crystal; symmetry; system; observed; theory; remark; result
CaIn2O4; Cmcm; +0.5% biaxial strain in the (100) plane; -; DFT-r2SCAN; -; lowest zone-centre optic mode frequency (negative when imaginary) 54.12 cm⁻¹
NiFeO3; #148; -; -; DFT-r2SCAN; without LO-TO splitting; highest-frequency Γ mode without LO–TO splitting 606 cm⁻¹
TiPt6Pd; P4/mmm; -1% biaxial strain in the (001) plane; -; EAM (force field); -; cell volume per atom 15.1 Å³ per atom
ZnBe4Se5; #119; -; -; PBEsol+U; -; calculated minimum direct band gap 2.493 eV
half-Heusler SnAuSc; #216; -1% uniaxial strain parallel to [001]; unstrained SnAuSc (F-43m): volume = 22.04 Å³/atom (diffraction); DFT-PBEsol; -; cell volume per atom 21.9 Å³ per atom
o-zirconium(IV) nitride; -; -; -; PET-MAD-S 1.6+D3(BJ) (machine-learned potential); -; lowest zone-centre optic mode frequency (negative when imaginary) 61.96 cm⁻¹
GaKGeSeS3; #1; -; -; DFT-r2SCAN; without LO-TO splitting; highest-frequency Γ mode without LO–TO splitting 384 cm⁻¹
Hf2Pd3Ag; P4mm; -; -; DFT (LDA); -; density of states N(E) averaged over approximately E_F ± 0.2 eV 0.342 states/eV per atom
Ba4N3F; #221; -; -; HISS; -; density of states N(E) averaged over approximately E_F ± 0.2 eV 0.392 states/eV per atom
Pt2Mo2Ti3Hf; #107; -; -; DFT-PBEsol; -; E_f -0.61 eV per atom
PtCuIr2; #225; -; -; DFT (LDA); -; cell volume per atom 13.6 Å³ per atom
Ga3InBa; #119; ε_biax = +2% in the (001) plane; -; rev-vdW-DF2; -; cell volume per atom 25.0 Å³ per atom
rock-salt BaO; Fm-3m; -; longitudinal speed of sound = 4.528 km/s (rock salt, 296 K, adiabatic, Hill average of single-crystal constants, ultrasonic pulse), transverse speed of sound = 2.473 km/s (rock salt, 280 K, adiabatic, Hill average of single-crystal constants, ultrasonic pulse), Debye temperature = 370 K (rock salt, calorimetric, from very high temperature heat capacity); PET-OMAD-S (machine-learned potential); -; "longitudinal wave speed c_L in a polycrystal 4.503 km s⁻¹; polycrystalline transverse sound velocity 2.502 km s⁻¹; Debye temperature (elastic) 301.1 K"
InKTe2; #119; -; -; DFT-HSE06; -; calculated minimum direct band gap 1.577 eV
LiNaRb2Se2; #115; -; -; DFT-PBEsol; -; "crystallographic density D_x 3.528 g/cc; mean nearest-neighbour distance 3.027 Å; lattice parameter a 4.710 Å; lattice constant c 7.612 Å; mean Se-site bond distance (CN = 4) 2.801 Å"
Zn4HgCdSe2Te4; #5; -; -; MACE-MPA-0 (machine-learned potential); -; bulk elastic modulus 44 GPa